Computed values

[HSEsol] GaAl2B3P6 (space group P3m1): theoretical bandgap energy = 1.12 eV
[PW91] In2SbBi (space group P21/m): theoretical bandgap energy = 0.00 eV
[PBEsol] orthorhombic KNaNiF₄ (space group Fmm2, #42): theoretical bandgap energy = 1.48 eV
[revPBE] LiZn3 (space group P63/mmc): theoretical bandgap energy = 0.00 eV
[LDA] zinc-blende CdTe (space group F-43m), -1.5% biaxial strain in the (001) plane: theoretical bandgap energy = 0.67 eV; vs expt.: unstrained CdTe (β, F-43m): band gap = 1.44 eV (300 K)
[PBEsol] tetragonal ZrTiO₄ (space group P4̄m2, #115): theoretical bandgap energy = 2.35 eV; vs expt.: ZrTiO4 (alloy, Pbcn): band gap = 3.65 eV (diffuse reflectance at room temperature)
[HSE06@PBE] rhombohedral Li₂TaNbO₆ (space group R3̄, #148), biaxially strained by +2% in the (0001) plane: theoretical bandgap energy = 4.74 eV
[GW (G0W0@PBE)] scheelite CaWO₄: theoretical bandgap energy = 5.99 eV
[HSE06@PBE] tetragonal HfGeO₄ (space group P4̄m2, #115): theoretical bandgap energy = 2.59 eV
[LAK] RuNiSi4 (space group R-3m), at 2 GPa: theoretical bandgap energy = 0.00 eV
[HSE06@PBE] trigonal Ga₄Al₂P₃As₃ (space group P3m1, #156): theoretical bandgap energy = 1.60 eV
[PBE] HfZrS₄, free-standing 2D crystal, under an in-plane biaxial strain of +1.5%: theoretical bandgap energy = 1.37 eV